DFT results

compound; space group; case; measured; method; remark; volume per atom [Å^3/atom]
merenskyite (PdTe2); -; +2% strain applied along the [11-20] axis; unstrained PdTe2 (P-3m1): volume 23.90 Å³/atom (113 K, diffraction); DFT-HSE06; -; 24.6
LaMn2AlGaC; P4mm; -; -; DFT-HSE06; doubtful; 16.8
Lu3As2S; P-3m1; -; -; MACE-MPA-0 (machine-learned potential); -; 21.9
Sr2PdPtGe6; Amm2; -; -; DFT-HSE06; -; 20.6
Sr2Ta2O7; Cmcm; under 15 GPa; Sr2Ta2O7 (Cmc21) at ambient pressure: volume 13.84 Å³/atom (diffraction); SevenNet-0+D3(BJ) (machine-learned potential); -; 12.6
In2SnSTe2; P3m1; -; -; SOGGA11; -; 26.9
R-Nb2O5; -; -1% strain applied along the [010] axis; unstrained Nb2O5 (C2/m): volume 14.64 Å³/atom (diffraction); DFT-r2SCAN; -; 14.0
BaMgAlSn2; I-4m2; -; -; MS2; -; 27.9
ordered Hg0.25Zn0.75S; Cm; under 1 GPa; -; r2SCAN+D3(BJ)-ATM; -; 20.5
Ca3SiO; Imma; (001)-plane biaxial strain: -2%; unstrained Ca3SiO (Pnma): volume 20.98 Å³/atom (diffraction); r2SCAN+D3(BJ); -; 19.8
Al3P2As; Imm2; -; -; DFT (LDA); -; 20.9
CClN; Pmmn; -; volume 21.63 Å³/atom (diffraction); r2SCAN+D3(BJ); -; 19.6
ordered Cs0.2Rb0.8Cl; Immm; -; -; r2SCAN+D3(BJ)-ATM; -; 36.8
CuAu-ordered Ga0.5Al0.5As; P-4m2; (100)-plane biaxial strain: -0.75%; -; PET-OMat-S (machine-learned potential); -; 23.4
PtRh3; Cmmm; -; -; PET-OMAD-S (machine-learned potential); -; 13.8
TiMo5; P4/mmm; -; -; PET-MAD-S 1.6 (machine-learned potential); -; 15.8
ordered ScTe0.5S0.5; P63/mmc; (0001)-plane biaxial strain: -3.6%; -; DFT-HSE06; -; 19.8
Mo2IrNi; I4/mmm; -; -; PET-OMat-S (machine-learned potential); -; 14.1
MgCd3S2Te2; Fmm2; -; -; DFT (LDA); -; 28.3
Ag2N2C2SO; Pm; -; -; MACE-MPA-0+D3(BJ) (machine-learned potential); doubtful: it relaxed to a cell whose proportions differ from the given one's by over 8%; 16.9
ordered Sc0.8Al0.2N; Immm; -; -; DFT (LDA); -; 10.4
Sn2Ge9Pb; P3m1; -; -; DFT-HSE06; -; 26.3
Mg5ZnSe6; Cm; -; -; r2SCAN+D3(BJ); -; 25.3
Hg2Zn2STe3; Pm; at 2 GPa; -; optB86b-vdW; -; 28.5